{"compound": "AlB2-type niobium diboride", "space_group": "P6/mmm", "system": "+2% (112̄0) biaxial strain", "method": "CHGNet 0.3.0 (machine-learned potential)", "average volume per atom [Å³/atom]": 10}
{"compound": "tetragonal calcium carbide", "system": "uniaxial strain ε = -3% along [110]", "lab value": "unstrained CaC2 (P-1): volume = 16.32 Å³/atom (diffraction)", "method": "r²SCAN", "average volume per atom [Å³/atom]": 16}
{"compound": "tetragonal vanadium diantimonide", "space_group": "I4/mcm", "lab value": "volume = 20.18 Å³/atom (293 K, diffraction)", "method": "r²SCAN", "average volume per atom [Å³/atom]": 20}
{"compound": "NiSi3P4", "space_group": "I-42m", "system": "+1% biaxial strain in the (001) plane", "lab value": "unstrained NiSi3P4 (I-42m): volume = 17.22 Å³/atom (diffraction)", "method": "PET-MAD-S 1.6+D3(BJ) (machine-learned potential)", "average volume per atom [Å³/atom]": 17}
{"compound": "IrS2", "space_group": "P42/mnm", "lab value": "IrS2 (Pnma): volume = 16.54 Å³/atom (diffraction)", "method": "LDA", "average volume per atom [Å³/atom]": 17}
{"compound": "6H-SiC", "space_group": "P63mc", "system": "started as P63mc (form 2)", "lab value": "volume = 10.36 Å³/atom (6-layer polytype, diffraction)", "method": "MEAM (force field)", "average volume per atom [Å³/atom]": 10}
{"compound": "hexagonal titanium phosphide", "space_group": "P6₃/mmc", "method": "PBEsol", "average volume per atom [Å³/atom]": 15}
{"compound": "fluorite-type CoSi2", "space_group": "Fm-3m", "system": "-1% uniaxial strain along [110]", "lab value": "unstrained CoSi2 (Fm-3m): volume = 12.87 Å³/atom (diffraction)", "method": "r²SCAN", "average volume per atom [Å³/atom]": 12}
{"compound": "tetragonal Al₂BP₃", "space_group": "I4̄m2", "system": "uniaxial strain ε = -1% along [100]", "method": "PET-OMat-S (machine-learned potential)", "average volume per atom [Å³/atom]": 17}
{"compound": "rutile germanium dioxide", "system": "+1.5% (001) biaxial strain", "lab value": "unstrained GeO2 (P42/mnm): volume = 9.20 Å³/atom (diffraction)", "method": "PET-OMat-S (machine-learned potential)", "average volume per atom [Å³/atom]": 10}
{"compound": "B4 zinc oxide", "system": "-2.25% (0001) biaxial strain", "lab value": "unstrained ZnO (P63mc): volume = 11.90 Å³/atom (298 K, diffraction)", "method": "rigid-ion Morse (force field)", "average volume per atom [Å³/atom]": 11}
{"compound": "ZB indium phosphide", "system": "-0.75% (001) biaxial strain", "lab value": "unstrained InP (F-43m): volume = 25.41 Å³/atom (diffraction)", "method": "GFN1-xTB (tight binding)", "average volume per atom [Å³/atom]": 27}
{"compound": "trigonal Pt₂Al₃", "space_group": "P3̄m1", "system": "uniaxial strain ε = -0.5% along [0001]", "method": "MACE-MPA-0 (machine-learned potential)", "average volume per atom [Å³/atom]": 16}
{"compound": "Ba2NBr", "space_group": "C2/m", "method": "LDA", "average volume per atom [Å³/atom]": 27}
{"compound": "tetragonal CoAl₄", "space_group": "I4/m", "method": "MACE-MPA-0 (machine-learned potential)", "average volume per atom [Å³/atom]": 14}
{"compound": "wurtzite BP", "space_group": "P63mc", "system": "at 4 GPa", "lab value": "BP (F-43m) at ambient pressure: volume = 11.68 Å³/atom (diffraction)", "method": "r²SCAN", "average volume per atom [Å³/atom]": 11}